{"formula": "orthorhombic ordered Hf0.5Zr0.5O2", "sg": "Cmmm", "xc": "DD-RSH-CAM", "computed smallest direct gap [eV]": 6.415}
{"formula": "FeCoB2", "sg": "Imma", "xc": "MACE-MPA-0 (machine-learned potential)", "shear modulus (Hill average) [GPa]": 155.2, "Young's modulus (Hill average) [GPa]": 388.6, "Poisson's ratio (Hill average)": 0.252, "longitudinal speed of sound in a polycrystal [km/s]": 8.010, "transverse speed of sound in a polycrystal [km/s]": 4.611, "elastic Debye temperature [K]": 770.1}
{"formula": "trigonal InS3Sb", "sg": "P3m1", "case": "on the lattice of InSbSe3", "xc": "DFT-LDA", "hole mass (harmonic mean over directions) [m_e]": 0.669}
{"formula": "monoclinic ordered In0.5Al0.5Bi", "sg": "Cm", "xc": "GGA-PBEsol", "volume [Å³/atom]": 34.9}
{"formula": "hexagonal UFe3B2 (uranium iron boride)", "sg": "P6/mmm", "case": "+3% biaxial strain in the (0001) plane", "xc": "HSE", "energy relative to the unstrained cell [meV/atom]": 35.63, "mean in-plane stress, positive in tension [GPa]": 17.51}
{"formula": "tetragonal lanthanum antimonide (LaSb)", "sg": "P4/mmm", "xc": "RPA@r2SCAN", "remark": "doubtful: it includes the strain energy of another functional's geometry", "energy of formation [eV/atom]": -1.06, "measured": "LaSb (Fm-3m): formation enthalpy -261.1 kJ/mol (300 K, direct-reaction isoperibol calorimetry)"}
{"formula": "monoclinic In3Au2Sb5 (indium gold antimonide)", "sg": "C2/m", "xc": "GGA-PBEsol", "density of states within about 0.2 eV of the Fermi level [states/eV per atom]": 0.490}
{"formula": "cubic intermetallic TiFeNiZn", "sg": "F-43m", "case": "on the lattice of TiFeNiAl", "xc": "HSE", "largest spin moment on one atom [μB]": 0.007}
{"formula": "cubic intermetallic Ti6ZnGa", "sg": "Pm-3", "xc": "PET-OMat-S (machine-learned potential)", "remark": "without LO-TO splitting", "top optical phonon [cm-1]": 320}
{"formula": "tetragonal intermetallic YAu4Ag2", "sg": "I4/mmm", "xc": "DFT-LDA", "energy of formation [eV/atom]": -0.39}
{"formula": "Y3GeN", "sg": "Pm-3m", "xc": "HSE", "density of states within about 0.2 eV of the Fermi level [states/eV per atom]": 0.450}
{"formula": "rhombohedral carbonyl sulfide (COS)", "sg": "R3m", "case": "+2% biaxial strain in the (10-10) plane, other dimensions held", "xc": "rev-vdW-DF2", "mean in-plane stress, positive in tension [GPa]": 0.379}
{"formula": "orthorhombic Mo2VReTe8 (molybdenum vanadium rhenium telluride)", "sg": "Imm2", "case": "+1% biaxial strain in the (010) plane", "xc": "r2SCAN+rVV10", "mean electron mass [m_e]": 1.22}
{"formula": "rhombohedral thallium hexafluoroantimonate (TlSbF6)", "sg": "R-3", "xc": "SevenNet-l3i5 (machine-learned potential)", "remark": "without LO-TO splitting", "top optical phonon [cm-1]": 605}
{"formula": "rhombohedral ordered Ge1.5Si1.5N4", "sg": "R3", "xc": "GW (G₀W₀@r2SCAN)", "computed smallest direct gap [eV]": 5.112}
{"formula": "cubic Mn2CoGe (manganese cobalt germanide)", "sg": "F-43m", "xc": "rev-vdW-DF2+SOC", "remark": "doubtful", "density of states within about 0.2 eV of the Fermi level [states/eV per atom]": 0.944, "largest spin moment on one atom [μB]": 3.088, "largest orbital moment on one atom, in size [μB]": 0.052}
{"formula": "monoclinic SSe2TeZn4", "sg": "Cm", "case": "+1.2% uniaxial strain along [010]", "xc": "Stillinger-Weber (force field)", "energy relative to the unstrained cell [meV/atom]": 1.116, "uniaxial stress, positive in tension [GPa]": 1.266}
{"formula": "tetragonal intermetallic Sc2CoPb", "sg": "P4/mmm", "xc": "DFT-LDA", "energy of formation [eV/atom]": -0.41}
{"formula": "tetragonal Ge2Se8SiSn", "sg": "P-4", "xc": "PBE0-1/3", "computed smallest direct gap [eV]": 3.543, "median energy of the optical transitions [eV]": 6.811}
{"formula": "trigonal PbHgSnS3 (lead mercury tin sulfide)", "sg": "P3m1", "xc": "GGA-PBEsol", "volume [Å³/atom]": 23.1}
{"formula": "tetragonal Pb3S2SeSnTe", "sg": "I4mm", "xc": "GGA-PBEsol", "volume [Å³/atom]": 28.1}
{"formula": "monoclinic intermetallic NiAl2", "sg": "C2/m", "case": "-0.75% biaxial strain in the (100) plane", "xc": "GGA-PBEsol", "density of states within about 0.2 eV of the Fermi level [states/eV per atom]": 0.432, "energy relative to the unstrained cell [meV/atom]": 1.196, "mean in-plane stress, positive in tension [GPa]": -1.713}
{"formula": "triclinic C18H10Cl2", "sg": "P-1", "xc": "HSE06+D3", "volume [Å³/atom]": 10.7, "measured": "volume 10.80 Å³/atom (293 K, diffraction)"}
{"formula": "trigonal Na2SrO2 (sodium strontium oxide)", "sg": "P-3m1", "xc": "r²SCAN", "energy of formation [eV/atom]": -2.03}